DFT results

Formula  Space group  System  Theory  Density of states within about 0.2 eV of the Fermi level [states/eV per atom]  Mean Fermi velocity [10⁵ m/s]  Drude plasma energy (mean over directions) [eV]  Resistivity times mean free path, ρλ (mean over directions) [10⁻¹⁶ Ω m²]  Mean in-plane stress, positive in tension [GPa]  experiment
Li  Fm-3m  +2.4% biaxial strain in the (110) plane  r2SCAN  0.452  8.888  6.823  9.901  0.480  unstrained Li (Im-3m): plasma energy 6.4 eV (Drude fit to optical data)